[DFT-HSE06] UPt intermetallic [Cmcm, No. 63], (001)-oriented surface, film thickness 6.0 Å: N(E) within ~0.2 eV of E_F = 0.630 states/eV per atom, spin polarization near the Fermi level = 19.04 %, largest single-site spin moment (m_max) = 1.945 Bohr magnetons
[DFT-r2SCAN] NbMo intermetallic [Pm-3m, No. 221], (110)-oriented surface, film thickness 9.0 Å: N(E) within ~0.2 eV of E_F = 0.825 states/eV per atom
[DFT-HSE06] Ru2CoAl2 [I4/mmm], (101) surface, 9.0 Å film: N(E) within ~0.2 eV of E_F = 0.337 states/eV per atom, spin polarization near the Fermi level = 11.51 %, largest single-site spin moment (m_max) = 2.496 Bohr magnetons
[DFT (LDA)] ThCr2Si2-type Co2LaP2: N(E) within ~0.2 eV of E_F = 0.741 states/eV per atom, spin polarization near the Fermi level = 36.77 %, largest single-site spin moment (m_max) = 0.423 Bohr magnetons; vs experimental value: ordered moment 0.4 μB (tetragonal, for Co)
[DFT (LDA)] CoSeBr [Pmmn], sheet, 1 layer: N(E) within ~0.2 eV of E_F = 0.402 states/eV per atom, largest single-site spin moment (m_max) = 0.000 Bohr magnetons
[DFT-PBEsol] strontium iron cobalt silicide SrFeCoSi2 [I-4m2, No. 119], (100)-oriented surface, film thickness 9.9 Å: N(E) within ~0.2 eV of E_F = 0.640 states/eV per atom, spin polarization near the Fermi level = -11.42 %, largest single-site spin moment (m_max) = 1.835 Bohr magnetons
[TASK] FePt4 intermetallic [I4/m, No. 87]: N(E) within ~0.2 eV of E_F = 0.941 states/eV per atom, spin polarization near the Fermi level = -49.78 %, largest single-site spin moment (m_max) = 3.588 Bohr magnetons
[DFT-PBEsol] V2MnPd8 intermetallic, film with its surfaces parallel to the (100) planes, ca. 13 Å thick, in the ordered crystal's own setting, outermost Pd sites occupied by Au (remark: doubtful): N(E) within ~0.2 eV of E_F = 1.036 states/eV per atom, spin polarization near the Fermi level = 16.94 %, largest single-site spin moment (m_max) = 3.902 Bohr magnetons
[DFT-PBEsol] Pt5PdZn4 intermetallic [P4/mmm, No. 123], (110)-oriented surface, film thickness 7.9 Å: N(E) within ~0.2 eV of E_F = 0.539 states/eV per atom
[r2SCAN+D3(BJ)-ATM+SOC] PdHg intermetallic [P2_13, No. 198], (001)-oriented surface, film thickness 10.4 Å: N(E) within ~0.2 eV of E_F = 0.301 states/eV per atom
[BLYP] La2In [Pnma], (001) surface, 4.9 Å film: N(E) within ~0.2 eV of E_F = 1.556 states/eV per atom
[HSE12s] Hf2Zr7 intermetallic [P-62m, No. 189], (10-10)-oriented surface, film thickness 22.4 Å: N(E) within ~0.2 eV of E_F = 1.016 states/eV per atom
[DFT (LDA)] La6PSb5 [C2/m], (010) surface, 6.8 Å film (remark: doubtful): N(E) within ~0.2 eV of E_F = 0.642 states/eV per atom
[DFT-HSE06] CaLaCuGa intermetallic, film with its surfaces parallel to the (110) planes, t ≈ 10 Å, outermost Ca atoms replaced with Mg: N(E) within ~0.2 eV of E_F = 0.426 states/eV per atom
[DFT-PBEsol] ScPd4Au5 [P-1], (001) surface, 12.1 Å film: N(E) within ~0.2 eV of E_F = 0.353 states/eV per atom
[DFT-HSE06] Ti2Nb intermetallic, film with its surfaces parallel to the (001) planes, t ≈ 13 Å, outermost Ti atoms replaced with Ta: N(E) within ~0.2 eV of E_F = 0.963 states/eV per atom
[DFT-HSE06] Ni2AgCu5 intermetallic [Pmm2, No. 25], (110)-oriented surface, film thickness 4.2 Å: N(E) within ~0.2 eV of E_F = 0.362 states/eV per atom
[r2SCAN+SOC] gold silver antimonide AuAgSb [F-43m, No. 216]: N(E) within ~0.2 eV of E_F = 0.342 states/eV per atom, ⟨v_F⟩ = 9.407 10⁵ m/s
[MVS] NbMoN [P4/nmm]: N(E) within ~0.2 eV of E_F = 0.291 states/eV per atom
[DFT-PBEsol] Fe4Co intermetallic [Fmmm, No. 69], (010)-oriented surface, film thickness 7.9 Å (remark: doubtful: two programs disagree under PBEsol): N(E) within ~0.2 eV of E_F = 1.073 states/eV per atom, spin polarization near the Fermi level = -14.17 %
[DFT-PBEsol] (110)-oriented C49-titanium disilicide surface, film thickness 17.0 Å: N(E) within ~0.2 eV of E_F = 0.365 states/eV per atom
[MS-PBEl] AgPSe [Pnma], (100) surface, 18.4 Å film: N(E) within ~0.2 eV of E_F = 0.126 states/eV per atom
[DFT-HSE06] HfTa2Al2 intermetallic, film with its surfaces parallel to the (100) planes, ca. 11 Å thick, in the ordered crystal's own setting, outermost Al sites occupied by Ga: N(E) within ~0.2 eV of E_F = 0.611 states/eV per atom
[DFT-r2SCAN] RhPd2Cu5 intermetallic [I4/mmm, No. 139], (100)-oriented surface, film thickness 9.5 Å: N(E) within ~0.2 eV of E_F = 0.890 states/eV per atom
[optB86b-vdW] WFe2Ni [I-4m2], (100) surface, 7.2 Å film: N(E) within ~0.2 eV of E_F = 1.160 states/eV per atom, spin polarization near the Fermi level = -29.29 %, largest single-site spin moment (m_max) = 2.632 Bohr magnetons
[HSE03] Ru3Rh2CoAl6 intermetallic [Immm, No. 71], (001)-oriented surface, film thickness 18.8 Å: N(E) within ~0.2 eV of E_F = 0.250 states/eV per atom
[WC] Pd4AuCu intermetallic [P4/mmm, No. 123], (110)-oriented surface, film thickness 11.7 Å: N(E) within ~0.2 eV of E_F = 1.375 states/eV per atom
[DFT-PBEsol] BaRuPF [P4/nmm], (100) surface, 10.2 Å film: N(E) within ~0.2 eV of E_F = 0.309 states/eV per atom
[DFT-PBEsol] MnFe4 intermetallic [Fmmm, No. 69], (001)-oriented surface, film thickness 9.9 Å: N(E) within ~0.2 eV of E_F = 1.140 states/eV per atom, spin polarization near the Fermi level = 19.13 %, largest single-site spin moment (m_max) = 2.429 Bohr magnetons
[DFT (LDA)] scandium tin oxide ScSnO2 [R-3m, No. 166], (11-20)-oriented surface, film thickness 9.6 Å: N(E) within ~0.2 eV of E_F = 0.117 states/eV per atom
[DFT-r2SCAN] hafnium zirconium nitride HfZrN2 [Pmmn, No. 59]: N(E) within ~0.2 eV of E_F = 0.265 states/eV per atom
[DFT-PBEsol] Ti4Rh5Al intermetallic [P4/mmm, No. 123], (101)-oriented surface, film thickness 8.6 Å: N(E) within ~0.2 eV of E_F = 0.893 states/eV per atom